Calculated properties

Within DFT (PBEsol), orthorhombic ordered Ti5Ge2.5Si0.5 in Amm2, orthorhombic (ε_biax = +1% in the (100) plane) is found to have a density of states within about 0.4 eV of the Fermi level of 0.723 states/eV per atom, an energy relative to the unstrained cell of 3.370 meV/atom and a mean in-plane stress, positive in tension of 3.601 GPa.
Within DFT (PBEsol), WMo3Si8 in C2/m (+0.8% biaxial strain in the (001) plane) is found to have a density of states within about 0.4 eV of the Fermi level of 0.129 states/eV per atom, an energy relative to the unstrained cell of 2.674 meV/atom and a mean in-plane stress, positive in tension of 4.076 GPa.
tetragonal ordered Al0.5In0.5BSb2 in P-4m2, tetragonal (ε_biax = -2% in the (110) plane) was studied in r2SCAN meta-GGA, where its density of states within about 0.4 eV of the Fermi level equals 0.087 states/eV per atom.
Within DFT (PBE), orthorhombic Na4Fe3ZnAs4 in Pmm2, orthorhombic (under uniaxial strain of +0.5% in the [100] direction) is found to have a density of states within about 0.4 eV of the Fermi level of 0.628 states/eV per atom, a spin polarisation near the Fermi level of -30.78 %, a largest spin moment on one atom of 2.563 μB, an energy relative to the unstrained cell of 0.153 meV/atom and a uniaxial stress, positive in tension of 0.253 GPa.
Within DFT (PBE), tetragonal Re2MoO9 in P4/mmm, tetragonal (under uniaxial strain of -3% in the [110] direction) is found to have a density of states within about 0.4 eV of the Fermi level of 0.172 states/eV per atom, an energy relative to the unstrained cell of 8.817 meV/atom and a uniaxial stress, positive in tension of -6.622 GPa.
SnTiNb2S8 in P3m1 was studied in GFN1-xTB (tight binding) (remark: doubtful: it relaxed to a cell whose proportions differ from the given one's by over 8%), where its density of states within about 0.4 eV of the Fermi level equals 0.778 states/eV per atom.
Within DFT (PBE), hexagonal ScFeGe in P-62m, hexagonal (alternating spin-up and spin-down (0001) planes) is found to have a density of states within about 0.4 eV of the Fermi level of 0.817 states/eV per atom, a largest spin moment on one atom of 2.079 μB and an energy relative to the ferromagnetic start of -24.12 meV per Fe atom. In experiments on ScFeGe (hexagonal Fe2P-type, P-62m), the ordered moment is 0.53 μB (single crystal, for Fe, 4 K, single-crystal neutron diffraction).
trigonal V2CN in P-3m1, trigonal (ferromagnetically ordered) was studied in DFT-LDA, where its density of states within about 0.4 eV of the Fermi level equals 0.732 states/eV per atom, its spin polarisation near the Fermi level equals -2.44 % and its largest spin moment on one atom equals 0.223 μB.